First-principles data

When SrMn2Bi2 (I4/mmm) (at 0.5 GPa) is calculated with r2SCAN, the calculated E_gap is 0.34 eV.
We ran rVV10 on SnMo2S5Se (Cm) and found that its frequency of the lowest Γ-point optical mode (negative values denote imaginary frequencies) is 73.19 1/cm.
When unstrained Sc2Si2O7 (C2/m) is measured, the volume is 11.47 Å³/atom (diffraction). When thortveitite (Sc2Si2O7) (-1.2% biaxial strain in the (001) plane) is calculated with MS1, the average volume per atom is 11.6 Å³ per atom.
When GaAl2BP4 (R3m) (+2.4% biaxial strain in the (0001) plane) is calculated with r2SCAN, the calculated minimum direct energy gap is 1.024 eV.
We ran r2SCAN on Sr2SnSi2 (P2/m) and found that its unit-cell parameter a is 3.908 Å, its unit-cell parameter b is 4.687 Å, its cell length c is 7.644 Å, its density is 4.294 g cm⁻³, its average nearest-neighbour interatomic distance is 2.855 Å and its average distance from Si to its 2 nearest neighbors is 2.383 Å.
When Cs2SrCaBr6 (Fm-3m) is calculated with HSE06, the heat of formation is -2.21 eV atom⁻¹.
When RbFeTe2 (C2/c) is calculated with LDA (remark: doubtful: it includes the strain energy of another functional's geometry), the heat of formation is -0.33 eV atom⁻¹.
When Al2InB2As5 (Cm) is calculated with GW (G₀W₀@HSE06), the calculated E_gap is 1.23 eV.